Simulation summary

Mo2 Si6 V1 (Fmmm) was studied in SevenNet-l3i5 (machine-learned potential), where its shear modulus (Hill average) equals 84.79 GPa and its Young's modulus (Hill average) equals 223.0 GPa. Within SevenNet-0 (machine-learned potential), rubidium fluorosulfite (P2_1/m) is found to have a volume of 21.3 Å³/atom. Measurements on it find a volume of 19.46 Å³/atom (diffraction). Within DFT (PBEsol), As1 P1 Ta2 (Imm2) (+1.6% biaxial strain in the (100) plane, other dimensions held) (remark: doubtful: the k-mesh, or the interpolation on it, may be too coarse) is found to have a density of states within about 0.2 eV of the Fermi level of 0.142 states/eV per atom. Within DFT (PBE), Mg1 O3 Zn2 (Cm) (+1% biaxial strain in the (001) plane) is found to have a lattice constant a of 17.25 Å, a lattice constant b of 3.331 Å, a lattice constant c of 5.197 Å, a density of 4.515 g/cm³, a mean distance to the nearest neighbour of 2.003 Å and a shortest distance from Mg to its first shell of neighbours of 1.989 Å. Hf1 S4 Sn1 (Cmmm) was studied in MACE-MPA-0 (machine-learned potential), where its volume equals 23.0 Å³/atom. Al2 B3 Ga1 N6 (Amm2) was studied in PET-OMAD-S+D3(BJ) (machine-learned potential), where its lowest optical phonon at the zone centre (negative if imaginary) equals -278.6 cm⁻¹. Cs2AuInI6 (P4/mmm) was studied in DFT (r2SCAN), where its lattice constant a equals 5.910 Å, its lattice constant c equals 12.01 Å, its density equals 5.298 g/cm³ and its mean distance to the nearest neighbour equals 3.165 Å. Mo1 Nb1 (P4/mmm) was studied in r²SCAN+rVV10 (remark: doubtful), where its density of states within about 0.2 eV of the Fermi level equals 0.615 states/eV per atom and its mean Fermi velocity equals 7.605 10⁵ m/s. Within AM05, rock salt tantalum monocarbide is found to have a bulk modulus of 352 GPa. In the lab, TaC (Fm-3m) shows a bulk modulus of 330 GPa (298 K, isothermal). Within DFT (PBEsol), Ga2AlSb3 (P3m1) is found to have a density of 5.103 g/cm³, a mean distance to the nearest neighbour of 2.651 Å, a lattice constant a of 4.338 Å, a lattice constant c of 10.62 Å and a mean distance from the Sb site to its 4 nearest neighbours of 2.656 Å. NbFe (Cmmm) was studied in PW91 (remark: not the ground state), where its density of states within about 0.2 eV of the Fermi level equals 0.814 states/eV per atom, its mean Fermi velocity equals 4.922 10⁵ m/s, its spin polarisation near the Fermi level equals 6.92 % and its largest spin moment on one atom equals 1.732 μB. N2 Nb1 Ta1 (Imm2) (+2.4% biaxial strain in the (001) plane, other dimensions held) was studied in DFT (PBE), where its calculated band gap equals 0.00 eV. Within MEAM (force field), Mn2FeCo (P4mm) (-0.75% biaxial strain in the (110) plane) is found to have an energy relative to the unstrained cell of 1.289 meV/atom and a mean in-plane stress, positive in tension of -2.371 GPa. Si4 V1 W1 (Cmmm) (+1% uniaxial strain along [100]) was studied in DFT (PBEsol), where its volume equals 13.1 Å³/atom. wurtzite mercuric telluride was studied in PET-OMAD-S (machine-learned potential), where its shear modulus (Hill average) equals 10.02 GPa, its Young's modulus (Hill average) equals 27.62 GPa, its elastic constant C11 equals 51.77 GPa, its elastic constant C12 equals 35.84 GPa, its elastic constant C13 equals 25.36 GPa and its elastic constant C33 equals 63.82 GPa. In experiments on HgTe (F-43m), the shear modulus is 14.7 GPa and the Young's modulus is 39.4 GPa (290 K, Hill average from single-crystal stiffnesses). huntite-type LaFe3B4O12 (+1.5% biaxial strain in the (0001) plane) was studied in DFT (PBEsol) (remark: not the ground state), where its largest spin moment on one atom equals 4.056 μB, its energy relative to the unstrained cell equals 4.719 meV/atom and its mean in-plane stress, positive in tension equals 5.133 GPa. Within DFT (PBE), Ga1 Ni6 Sn1 (P-6m2) (+2.4% biaxial strain in the (0001) plane) is found to have a volume of 12.6 Å³/atom. chalcopyrite AgInSe2 (I-42d) was studied in DFT (r2SCAN), where its calculated smallest direct gap equals 0.394 eV. Experimentally, it has a band gap of 1.24 eV (chalcopyrite, direct). Within PET-OMat-S+D3(BJ) (machine-learned potential), Li3CuO3 (P42/mnm) (-3% biaxial strain in the (001) plane) is found to have a volume of 9.1 Å³/atom. Co1 F4 Mn1 (P-4m2) was studied in PBE+U, where its lattice constant a equals 3.636 Å and its lattice constant c equals 5.260 Å. Ge3 Si7 (Imm2) (+1.6% biaxial strain in the (001) plane) was studied in optB86b-vdW (remark: doubtful: the gap is so narrow that the bands may be inverted), where its hole mass (harmonic mean over directions) equals 0.214 m_e. 2H-carborundum (P6_3mc) was studied in DFT (PBE), where its lowest optical phonon at the zone centre (negative if imaginary) equals 257.2 cm⁻¹ and its mean electronic relative permittivity equals 7.078. Measurements on it find an electronic permittivity of 6.51 (2H, in the basal plane). Within DFT-LDA, Ba2TiMoO6 (Fm-3m) (on the lattice of Pb2TiMoO6) is found to have a density of states within about 0.2 eV of the Fermi level of 0.327 states/eV per atom. Within PBE+U, Cs2 F5 V1 (Cmcm) is found to have a formation energy of -3.13 eV/atom. Mg1 O2 Zn1 (P3m1) (-1.5% uniaxial strain along [0001]) was studied in PET-OMat-S (machine-learned potential), where its volume equals 12.2 Å³/atom. La1 Ru2 Zn1 (P6_3/mmc) was studied in DFT (PBEsol), where its volume equals 17.6 Å³/atom. C3 Si2 Sn1 (Imm2) was studied in PET-MAD-S 1.6 (machine-learned potential), where its lowest optical phonon at the zone centre (negative if imaginary) equals 198.8 cm⁻¹. Within DFT (PBEsol), Cd1 Cu1 O4 Zn2 (Pm) is found to have a density of 6.138 g/cm³, a mean distance to the nearest neighbour of 1.980 Å, a lattice constant a of 5.366 Å, a lattice constant b of 3.371 Å, a lattice constant c of 5.571 Å and a β of the conventional cell of 95.66 °. Within SevenNet-l3i5 (machine-learned potential), CoAs (Pnma) (-1.5% biaxial strain in the (001) plane) is found to have a volume of 13.3 Å³/atom. Measurements on unstrained CoAs (Pnma) find a volume of 13.52 Å³/atom (diffraction). Al1 Mo1 N2 (P4/mmm) (on the lattice of MoVN2) was studied in PET-OMAD-S (machine-learned potential) (remark: without LO-TO splitting), where its highest zone-center phonon equals 648 cm-1. A nanosheet of indium(II) selenide (+4.8% biaxial strain in its plane) was studied in DFT-LDA, where its electron affinity equals 5.43 eV. Al1 Ga1 In2 N4 (Cm) (+1.5% shear strain between [010] and [100]) was studied in PET-MAD-S 1.6+D3(BJ) (machine-learned potential), where its energy relative to the unstrained cell equals 0.726 meV/atom and its shear stress equals 1.162 GPa.